[SevenNet-l3i5 (machine-learned potential)] La2Au6Al (11-20) surface in P-3m1, thickness t = 6.3 Å: surface formation energy = 0.69 J m-2
[PBEsol] Sr2SiS4 in P21/m: calculated largest energy gap near the Fermi level = 2.749 eV, calculated energy separation between the highest filled and lowest empty states = 2.749 eV [measured: band gap = 4.35 eV (monoclinic P21/m, powder, diffuse reflectance)]
[optB88-vdW] AuCu5Sn6 in P-3m1, Sb substituting for Sn (site 2 of 3), 16.7% Sb: density of states within about 0.4 eV of the Fermi energy = 0.395 states/eV per atom
[LDA] InGaSTe in P-6m2, P dopant on a Te site, 1/8 substitution: calculated energy separation between the highest filled and lowest empty states = 0.000 eV
[PBEsol] Ba2AuO2Cl in R-3m: bulk elastic modulus = 47 GPa
[PBEsol] Ta6WC7 in P-1, neutral H interstitial, 42-atom cell, from the pure elements (remark: doubtful: it relaxed to a cell whose proportions differ from the given one's by over 8%): formation energy = 1.87 eV
[r2SCAN+rVV10] InMnGaF6 (11-20) surface in P312, thickness t = 5.4 Å: total magnetic moment per atom = 0.56 μB/atom
[MS1] AlYO3 in C2/m: electron effective mass m* = 0.47 mₑ